{"formula": "XeF4", "sg": "I4/m", "case": "at 2 GPa", "xc": "PET-OMAD-S+D3(BJ) (machine-learned potential)", "mean atomic volume [Å³/atom]": 14.3}
{"formula": "Sb2 Sc1", "sg": "P4/nmm", "xc": "MACE-MPA-0 (machine-learned potential)", "mean atomic volume [Å³/atom]": 25.2}
{"formula": "kesterite CdCu2GeSe4", "sg": "I-4", "xc": "r2SCAN", "E_onset (α = 10 μm⁻¹) [eV]": 1.163, "reflectance (589 nm) [%]": 23.54, "refractive index at a wavelength of 589 nm": 2.593, "optical constant k at λ = 589 nm": 0.810, "refractive index at a wavelength of 193 nm": 2.124, "optical constant k at λ = 193 nm": 1.889}
{"formula": "Ca1 Co1 Ga6", "sg": "P4/mmm", "xc": "r2SCAN", "formation energy [eV per atom]": -0.32}
{"formula": "Mn3 Ni4 Pt1", "sg": "I4/mmm", "xc": "PBEsol", "near-Fermi-level density of states (DOS, window half-width ≈ 0.2 eV) [states/eV per atom]": 1.174, "near-E_F spin polarization [%]": 15.71, "maximum local spin moment [μ_B]": 3.172}
{"formula": "Ni6 Sn1 Sr2", "sg": "C2/m", "xc": "SOGGA11", "formation energy [eV per atom]": -0.08}
{"formula": "Nb5 Se4", "sg": "I4/m", "xc": "HSE06", "formation energy [eV per atom]": -0.85}
{"formula": "Al1 As1", "sg": "I4/mmm", "xc": "PBEsol", "formation energy [eV per atom]": -0.24, "observed": "Al1 As1 (F-43m): formation enthalpy -29 kcal/mol"}
{"formula": "CdHgZnSe3", "sg": "P3m1", "xc": "LDA", "C44 [GPa]": 10.48, "Voigt-Reuss-Hill Poisson ratio ν_VRH": 0.404, "longitudinal sound speed in the polycrystalline material [km s⁻¹]": 3.553, "S-wave velocity of the polycrystalline material [km s⁻¹]": 1.426, "Debye temperature Θ_D from the average sound velocity [K]": 163.6}
{"formula": "Br2 Ca1 Cl1 Na1", "sg": "Cmcm", "xc": "PBEsol", "remark": "without LO-TO splitting", "highest phonon wavenumber at q = 0 (without LO–TO splitting) [1/cm]": 236}
{"formula": "Ag2 Nb5", "sg": "I4/mmm", "xc": "r2SCAN", "mean atomic volume [Å³/atom]": 17.9}
{"formula": "C4 Si1 V2 Zr1", "sg": "P3m1", "case": "with the lattice vectors of ZrMo₂SiC₄", "xc": "MS2", "calculated band gap E_g [eV]": 0.00}
{"formula": "LaGaH4F2", "sg": "I4/mmm", "xc": "SevenNet-0 (machine-learned potential)", "formation energy [eV per atom]": -1.15}
{"formula": "C1 Cl1 N1", "sg": "I4mm", "xc": "PET-MAD-S 1.6+D3(BJ) (machine-learned potential)", "mean atomic volume [Å³/atom]": 23.1, "observed": "C1 Cl1 N1 (Pmmn): volume 21.63 Å³/atom (diffraction)"}
{"formula": "K3 Ni1 O2", "sg": "P4₂/mnm", "case": "(110) in-plane biaxial strain of -1%", "xc": "PBEsol", "magnetic moment per atom [μ_B/atom]": 0.17}
{"formula": "Mo1 V11", "sg": "Immm", "xc": "PBEsol", "Debye temperature Θ_D from the average sound velocity [K]": 365.2}